Crystal  Space group  System  observed  Functional  Remark  Result
orthorhombic Ta2Ir2RbCsO12  Imm2, No. 44  temperature: 300  -  DFT (r2SCAN)  -  Γ_4ph/Γ_total of heat-carrying phonons at 300 K (r2SCAN, BTE) 14.4 %; Λ_50 at 300 K (phonon BTE, r2SCAN) 6.3 nm
Heusler AlTaRu2  Fm-3m, No. 225  (1 0 0) face  -  DFT (r2SCAN)  -  work function 3.48 eV
rhombohedral IOCl  R-3, No. 148  -  -  HSE06+D3  -  magnetic moment per atom 0.00 μB/atom
hexagonal Hg5Ba  P6/mmm, No. 191  (11-20) face  -  DFT-PBEsol  -  work function 3.58 eV
tetragonal NiCoGe4  P4/mmm, No. 123  (1 0 1) face, spin-unpolarized  -  DFT (r2SCAN)  -  work function 4.66 eV
triclinic Al6Mg5O14  P-1, No. 2  -  -  DFT (r2SCAN)  -  bulk modulus K 188 GPa
K3Na3Ni4O8  P1  -  -  DFT (r2SCAN)  the magnetic order is undecided  maximum magnetic moment on an individual atom 0.37 μB; μ_0M_s 0.09 T; energy of the lowest non-ferromagnetic order relative to the ferromagnetic state 0.0 meV per magnetic atom
BaSr4Ti8Sn3O24  Pmm2  -  -  SCAN, at 0 K, by one route  -  spontaneous polarization 112.5 μC/cm2
TlAuTe  Pbca  (210) surface  -  DFT (r2SCAN)  -  specific surface energy 0.15 J/m^2
monoclinic V2CuO6  P2_1/c, No. 14  temperature: 300  -  Boltzmann equation in r2SCAN  -  r2SCAN Boltzmann-equation mean phonon linewidth relative to frequency at 300 K 2.62 %; Wigner coherence term as a fraction of the total lattice thermal conductivity at 300 K (r2SCAN, Boltzmann transport) 22.28 %
cubic MgBa4Sb3O12  Im-3m, No. 229  -  -  DFT (r2SCAN)  -  ρ 6.65 g cm⁻³; energy relative to the most stable decomposition products 41 meV/atom; cohesive energy (E_coh) 5.01 eV per atom; DOS at E_F 0.08 per eV per atom
AuSbTe  P3m1  -  -  r2SCAN+rVV10  -  magnetic moment per atom 0.00 μB/atom
cubic SnLa3O  Pm-3m, No. 221  -  -  r2SCAN+rVV10  -  bulk modulus K 78 GPa
rhombohedral Na3F2  R-3m, No. 166  (01-15) face  -  DFT (r2SCAN)  -  specific surface energy 0.25 J/m^2
KAu  Fm-3m  -  -  r2SCAN+rVV10  -  volume per atom 35.3 Å³ per atom
orthorhombic CoFeGd  Imma, No. 74  -  -  DFT-PBEsol  -  ρ_el-ph (T = 300 K, lowest-resistivity direction) 32.55 μΩ·cm; average current spin polarisation with electron–phonon scattering alone -57 %; magnitude of the mean spin polarization P of the phonon-limited conductivity 57 %; maximum spin polarization of the phonon-limited current over all directions 68 %
monoclinic Au4HfSc  C2/m, No. 12  spin-orbit: if heavy  -  the Boltzmann equation for a metal (r2SCAN, scaled by Ziman's formula, with PBEsol's spin-orbit correction)  -  ρ_ph(77 K) from Ziman's formula (r2SCAN, with any SOC correction) 4.79 μΩ·cm
orthorhombic YSb3Se6  Pmn2_1, No. 31  -  -  DFT (r2SCAN)  -  calculated band gap 1.01 eV
orthorhombic Sc3Ca4N5  Immm, No. 71  -  -  phonons alone in r2SCAN, at 300 K  -  electronic mean free path ℓ at T = 300 K from r²SCAN, with any spin–orbit coupling correction included 22.4 nm; intrinsic (phonon-limited) resistivity ρ_e-ph at T = 300 K (r²SCAN plus SOC correction, if any) 21.19 μΩ·cm
Ag2GaAlO4  P-3m1  -  -  DFT (r2SCAN)  -  E_f -1.79 eV per atom
hexagonal Hf2Se  P6_3/mmc, No. 194  -  -  r2SCAN, intrinsic part, bands filled at 300 K  -  collinear spin Hall conductivity from r2SCAN with spins parallel to the spin current 49 ħ/e S/cm; spin Hall conductivity (r2SCAN) -70 ħ/e S/cm
sulvanite-type TaCu3Se4  -  temperature: 900, bands: hse06, carriers: electrons, doping: 19  -  strained cells' levels (r2SCAN, without spin-orbit coupling)  -  electron DP constant 2.5 eV
La2Pd11Ga3Th4O10  I4/mmm  -  -  DFT (r2SCAN)  -  E_f -2.31 eV per atom
monoclinic Pb3Ca2O8  C2/m, No. 12  -  -  DFT (r2SCAN)  -  shear modulus of elasticity 23 GPa; Young modulus 59 GPa
orthorhombic ordered Ga0.2Al0.8Sb  Imm2, No. 44  (1 5 2) face  -  r2SCAN+rVV10  -  specific surface energy 0.75 J/m^2
monoclinic RuAsTe  P2_1/c, No. 14  -  -  DFT (r2SCAN)  -  calculated minimum direct energy gap 1.37 eV
rhombohedral PbGeTeSe  R3m, No. 160  -  -  r2SCAN+rVV10  -  calculated band gap 0.78 eV
trigonal Nb4ScC4N  P3m1, No. 156  -  -  DFT (r2SCAN)  -  volume per atom 11.3 Å³ per atom
hexagonal HfB2  -  -  formation enthalpy -328.5 kJ/mol (298 K, fluorine bomb calorimetry)  r2SCAN+rVV10  -  E_f -1.09 eV per atom
orthorhombic SnZn2SeSCl4  Pcca, No. 54  -  -  r2SCAN+rVV10  -  bulk modulus K 23 GPa
BaSrLa4Be2O10  P21  -  -  DFT (r2SCAN)  -  E_f -3.36 eV per atom
Th5SnSi2  I4/mcm  -  -  DFT (r2SCAN)  -  E_f -0.58 eV per atom